La2NiPtO6 [P2_1/c, #14] | MACE-MPA-0 (machine-learned potential) (remark: without LO-TO splitting) | highest optical phonon frequency at Γ: 575 cm-1
Zr6RhAs2 [P31m, #157], neutral As_Zr center (14-fold site), 27-atom cell | r2SCAN | average DOS within approximately ±0.4 eV of the Fermi level: 0.661 states/eV per atom
Ruddlesden-Popper barium orthostannate, Na_Ba center, 1 in 10 | r2SCAN | computed largest gap near E_F: 3.417 eV | computed gap between the highest occupied and lowest unoccupied levels: 0.000 eV
InAl5P4Sb2 [P3m1, #156], neutral Al_Sb center (next to 1 Al and 3 In), 48-atom cell, from the pure elements | HSE06 (remark: doubtful: it includes the strain energy of another functional's geometry) | E_f: 0.63 eV
Ag2HgSI2 [Cmc21], (100) surface, 6.8 Å film | HSE06 | surface energy: 0.11 J m⁻²
YSc3In3N7 [Cm, #8], Hg_In center (site 2 of 3), 1 in 9 | LDA (remark: doubtful: it includes the strain energy of another functional's geometry) | substitution energy E_sub: 3.01 eV
Ga4NP2As [Pmm2, #25], neutral V_As center, 32-atom cell, from the pure elements | r2SCAN | E_f: 2.55 eV
CsLiI2(001) [P4/nmm, #129], 10.5 Å film | evGW0@PBEsol | computed minimum direct energy gap: 6.508 eV
Ta4W5Mo [P4/mmm] | HSE06 | average DOS within approximately ±0.2 eV of the Fermi level: 0.490 states/eV per atom
InGa3Al2N6 [P31m], (10-10) surface, 4.8 Å film | PBEsol | electron affinity: 4.34 eV
Cd2Hg2Se3Te [P3m1], neutral H interstitial, 32-atom cell, from the pure elements | LDA (remark: doubtful: it includes the strain energy of another functional's geometry) | E_f: 0.72 eV
TiPt8 [I4/mmm, #139], Ge_Pt center (next to 11 Pt and 1 Ti), 6.25% Ge | optB86b-vdW | average DOS within approximately ±0.4 eV of the Fermi level: 0.708 states/eV per atom
MgCd2HgSe4 [I-42m, #121] | HSE06 | computed largest gap near E_F: 1.608 eV | computed gap between the highest occupied and lowest unoccupied levels: 1.608 eV
monoclinic indium tantalate | r²SCANh | computed largest gap near E_F: 5.119 eV | computed gap between the highest occupied and lowest unoccupied levels: 5.119 eV
IrSb2(010) [P2_1/c, #14], 6.6 Å film | HSE06 | electron affinity: 4.35 eV
BaCa2Au2 [Cmc2_1, #36], Rb_Ba center, 1 in 6 | HSE06 | substitution energy E_sub: 0.89 eV
La3Pd2CuIn3 [P31m, #157], neutral Pd_In center, 27-atom cell, from the pure elements | r²SCAN+SOC (remark: doubtful: it includes the strain energy of another functional's geometry) | E_f: 0.29 eV
Cr2TaNbC4 [R-3m, #166] | r2SCAN | ΔE_f: -0.34 eV atom⁻¹
SnGeSe2 [P3m1, #156], neutral Ge_Sn center (site 2 of 3), 36-atom cell | HSE06 | computed largest gap near E_F: 0.490 eV | computed gap between the highest occupied and lowest unoccupied levels: 0.490 eV
3R-indium monoselenide, ultrathin sheet, 2 layers | HSE06@PBE | electron affinity: 4.31 eV; vs experiment: InSe (layered, R3m): electron affinity 4.45 eV (few layers)
MgCe2Cu2 [P4/mbm], (100) surface, 3.9 Å film | r²SCAN+SOC | E_vac − E_F: 2.77 eV
Ca2CrNbO6(010) [P2_1/c, #14], 11.0 Å film | PBEsol (remark: not the ground state) | electron affinity: 3.62 eV
NaCd7O8 [Fmmm, #69], close pair | LDA (remark: doubtful: it includes the strain energy of another functional's geometry) | E(pair) − E(isolated defects): 0.121 eV
CdHgTe2(001) [Pnma, #62], 18.0 Å film | WC | computed minimum direct energy gap: 0.843 eV